{"compound": "Sn3GeSi6", "space_group": "R3m, No. 160", "system": "+1.12% shear strain between [0001] and [11-20]", "method": "HSEsol", "computed energy gap [eV]": 0.35}
{"compound": "Cd3Zn2Se2Te3", "space_group": "Imm2, No. 44", "system": "-2% biaxial strain in the (010) plane", "method": "HSE06", "computed energy gap [eV]": 1.40}
{"compound": "TlInSeCl6", "space_group": "I-4, No. 82", "system": "-0.8% uniaxial strain along [001]", "method": "HSE06", "computed energy gap [eV]": 2.89}
{"compound": "InPd", "space_group": "P63/mmc, No. 194", "method": "r2SCAN-L", "computed energy gap [eV]": 0.00, "experiment": "InPd (B2, Pm-3m): band gap = 0 eV (a metal, no gap)"}
{"compound": "Cs2SiCl5Br", "space_group": "I4mm, No. 107", "method": "HSE06", "computed energy gap [eV]": 4.13}
{"compound": "PdMn7", "space_group": "Fm-3m, No. 225", "method": "PBEsol+DMFT", "computed energy gap [eV]": 0.00}
{"compound": "MgZnSe2", "space_group": "R3m, No. 160", "system": "-3.6% biaxial strain in the (0001) plane, other dimensions held", "method": "r²SCAN", "computed energy gap [eV]": 2.49}
{"compound": "Pt7Cu", "space_group": "Fm-3m", "method": "HSE06", "computed energy gap [eV]": 0.00}
{"compound": "TiAg2Zn", "space_group": "I4/mmm, No. 139", "method": "revTPSS", "computed energy gap [eV]": 0.00}
{"compound": "In3Al2P4N", "space_group": "Imm2, No. 44", "method": "HLE16", "computed energy gap [eV]": 1.17}
{"compound": "molybdenum diphosphide", "space_group": "C2/m, No. 12", "system": "+1.5% biaxial strain in the (001) plane", "method": "r²SCAN", "computed energy gap [eV]": 0.00, "experiment": "unstrained MoP2 (orthorhombic Cmc21): band gap = 0 eV (metallic, no gap)"}
{"compound": "zinc-blende ZnSe", "system": "-2% biaxial strain in the (110) plane", "method": "PBEsol", "computed energy gap [eV]": 1.22, "experiment": "ZnSe (F-43m): band gap = 2.7 eV (p-type)"}
{"compound": "LiScCuAl", "space_group": "F-43m", "method": "HSE12s", "computed energy gap [eV]": 0.00}
{"compound": "TeS2", "space_group": "P-3m1", "method": "TASK", "computed energy gap [eV]": 0.78}
{"compound": "BaPdP", "space_group": "P-6m2, No. 187", "method": "HSE06", "computed energy gap [eV]": 0.00}
{"compound": "CsO", "space_group": "Cmce", "method": "LDA", "computed energy gap [eV]": 1.69}
{"compound": "TlSrFCl2", "space_group": "P21/m, No. 11", "system": "on the lattice of TlCdFCl2", "method": "HISS", "computed energy gap [eV]": 5.51}
{"compound": "Si5CGe4", "space_group": "I-4m2, No. 119", "method": "LDA", "computed energy gap [eV]": 0.00}
{"compound": "KY2NbO6", "space_group": "R3, No. 146", "method": "LDA", "computed energy gap [eV]": 3.65}
{"compound": "Ti5MoCN5", "space_group": "P3m1", "method": "HSE03", "computed energy gap [eV]": 0.00}
{"compound": "LiCa2PSe", "space_group": "P4/mmm", "system": "-4.5% biaxial strain in the (001) plane", "method": "GW (G0W0@r2SCAN)", "computed energy gap [eV]": 2.62}
{"compound": "lutetium oxysulfide", "space_group": "P-3m1, No. 164", "method": "PBEsol", "computed energy gap [eV]": 2.94, "experiment": "band gap = 4.48 eV (powder, diffuse reflectance)"}
{"compound": "Ta3WSi2", "space_group": "Fmm2", "method": "PBEsol", "computed energy gap [eV]": 0.00}
{"compound": "CdHg3Zn2Se6", "space_group": "P3m1, No. 156", "system": "on the lattice of CdHg3Zn2S6", "method": "HSE06", "computed energy gap [eV]": 0.87}
{"compound": "Pd2Ni4ZnCd5", "space_group": "I4/mmm", "system": "at 3 GPa", "method": "HSE12s", "computed energy gap [eV]": 0.00}
{"compound": "BeCu2Br3Cl", "space_group": "Cm, No. 8", "method": "HSE06", "computed energy gap [eV]": 3.70}
{"compound": "6H hexagonal perovskite Ba3SrTa2O9", "method": "HSE06", "computed energy gap [eV]": 5.72}
{"compound": "LiAlSn", "space_group": "F-43m, No. 216", "system": "on the lattice of LiAlGe", "method": "MS2", "computed energy gap [eV]": 0.00}
{"compound": "MoCrN", "space_group": "P4/nmm, No. 129", "method": "HSE06", "computed energy gap [eV]": 0.00}
{"compound": "ZrNb4VN6", "space_group": "R3, No. 146", "method": "HISS", "computed energy gap [eV]": 0.00}
{"compound": "Ca2PtGaO6", "space_group": "R-3, No. 148", "method": "r²SCAN", "computed energy gap [eV]": 0.00}
{"compound": "CuSi", "space_group": "Immm, No. 71", "system": "at 10 GPa", "method": "r2SCAN+rVV10", "computed energy gap [eV]": 0.00}